## Ti₂MnCu₂Cd₂ [No. 139]
r2SCAN results
bulk modulus: 118 GPa

## In₃₃Bi₃₁O [No. 6]
r²SCAN+rVV10 results
formation energy: -0.05 eV per atom

## Pt₅SnSi [No. 123], (111) face
r2SCAN results
work function: 5.00 eV

## Sc₂Zr₈O₁₉ [No. 115]
r²SCAN+rVV10 results
density: 5.70 g/cm³
energy above competing phases: 71 meV/atom
cohesive energy: 7.56 eV/atom

## Mg₂₃SnN₁₆ [No. 1]
r²SCANh results
calculated least direct gap: 1.72 eV
calculated band gap with spin-orbit coupling: 0.95 eV
density: 3.02 g/cm³
energy above competing phases: 63 meV/atom

## ErNiIn [P-62m]
r2SCAN results
volume: 19.4 Å³ per atom

## Ga₂SbAsSe₂ [No. 156]
r2SCAN results
shear modulus: 12 GPa
Young's modulus: 31 GPa

## TaRu₃ [No. 221], (221) face
r2SCAN results
surface energy: 2.78 J/m²

## InAl4N5 [Cmc21], (100) surface
r2SCAN results
surface energy: 2.18 J/m²

## ZnAl₂SnP₄ [No. 121]
r2SCAN results
shear modulus: 47 GPa
Young's modulus: 119 GPa

## RbIr₂B₂ [No. 139], (001) face
r²SCAN+rVV10 results
surface energy: 0.53 J/m²

## Ba₂Bi₂O₅ [No. 55]
HSE06 results
calculated band gap: 1.69 eV

## MnAl₃₀GeO₄₈ [No. 1]
PBE0 results
remark: the magnetic order is undecided
largest atomic moment: 4.06 μB
magnetisation: 0.09 T

## CuZr₂N₃ [No. 166]
r2SCAN results
bulk modulus: 201 GPa

## MgCdGe₂As₄ [No. 82]
HSE06 results
calculated least direct gap: 1.12 eV
calculated band gap with spin-orbit coupling: 1.05 eV

## Nb₅Rh₆Sb₆ [No. 8]
r2SCAN results
density: 8.64 g/cm³
energy above competing phases: 20 meV/atom
cohesive energy: 5.32 eV/atom
states at Fermi level: 0.45 per eV per atom

## K₂NiP₂ [No. 63]
r2SCAN results
volume: 24.4 Å³ per atom
measured: volume = 24.76 Å³/atom (diffraction)

## Ni₃SnBi [No. 62], (001) face
r2SCAN results
remark: on (001), next to Ni
barrier to splitting gaseous CO2 in r2SCAN: 0.90 eV
barrier to splitting adsorbed CO2 in r2SCAN: 1.02 eV
transition-state energy for splitting CO2 in r2SCAN: 0.90 eV

## Ba₂Sr₂Ni₈V₇SiO₃₂ [No. 1]
r²SCAN+U results
density: 4.87 g/cm³
energy above competing phases: 19 meV/atom

## Ti₁₉N₂₀ [No. 2]
r2SCAN results
magnetic moment: 0.00 μB per atom

## LaGaN [No. 63]
r²SCAN+rVV10 results
bulk modulus: 104 GPa

## BiRhHf₁₅Ti₇O₄₈ [No. 35]
r²SCANh results
formation energy: -3.40 eV per atom

## K₂Sc₁₂Ge₃P₂S₁₀ [No. 12]
r2SCAN results
volume: 21.4 Å³ per atom

## TiW₄C₅ [No. 194], (0001) face
r2SCAN results
work function: 3.15 eV